formula & symmetry & theory & remark & result & lab value \\
\hline
TiMg & No. 123 & LDA & doubtful & atomic volume 17.8 Å3/atom & - \\
NbMoS2Se2 & P3m1 & LDA & - & atomic volume 18.7 Å3/atom & - \\
W$_6$PtPd & No. 123 & PBE & - & lattice parameter a 3.987 Å; lattice parameter c 7.970 Å; calculated density 18.41 g/cm3; average nearest-neighbour interatomic distance 2.816 Å & - \\
LaB$_6$ & No. 221 & PBEsol & - & atomic volume 10.1 Å3/atom & volume 10.26 Å³/atom (diffraction) \\